| crystal | space group | case | theory | remark | result | experimental value |
|---|---|---|---|---|---|---|
| rhombohedral BaCdF₂Cl₂ | #166 | - | PBE+D3(BJ) | - | cell volume per atom 24.5 Å3/atom | - |
| cubic Li₂AgBi | #221 | - | PBE | doubtful | density of electronic states g(E) within roughly 0.4 eV on either side of the Fermi level 0.338 states/eV per atom | - |
| wurtzite InN | P63mc | - | HSE03 | - | calculated electronic band gap 0.50 eV | band gap = 0.7 eV (approximate) |
| hexagonal Ag₂Hg | #187 | - | PET-OMAD-S (machine-learned potential) | - | ΘD (elastic) 140.8 K | - |
| alpha-BeCl2 | Ibam | +1.2% biaxial strain in the (001) plane | rVV10 | - | cell volume per atom 21.9 Å3/atom | unstrained BeCl2 (Ibam): volume = 22.58 Å³/atom (diffraction) |
| AlB2-type BaGa2 | P6/mmm | - | PBE | - | cell volume per atom 29.6 Å3/atom | - |
| WP2 | C2/m | +1.6% uniaxial strain along [010] | PBEsol | - | density of electronic states g(E) within roughly 0.2 eV on either side of the Fermi level 0.288 states/eV per atom; strain energy Es 3.251 meV/atom; uniaxial stress σ (positive in tension) 4.483 GPa | - |
| orthorhombic TiNbSi₂ | #25 | - | PBE | doubtful: it includes the strain energy of another functional's geometry | formation energy -0.44 eV/atom | - |
| Pb3HfZr2O9 | P3m1 | -1.5% biaxial strain in the (0001) plane | HSE06@PBE | - | calculated electronic band gap 4.09 eV | - |
| tetragonal ordered Si₀.₅Ge₀.₅ | #119 | under uniaxial strain of +3% in the [110] direction | MACE-MPA-0 (machine-learned potential) | - | cell volume per atom 21.9 Å3/atom | - |
| K | Im-3m | - | AM05 | - | density of electronic states g(E) within roughly 0.2 eV on either side of the Fermi level 0.741 states/eV per atom; average Fermi velocity 8.457 10⁵ m/s | - |
| GeSi7 | P-43m | - | PBE | - | cell volume per atom 20.9 Å3/atom | - |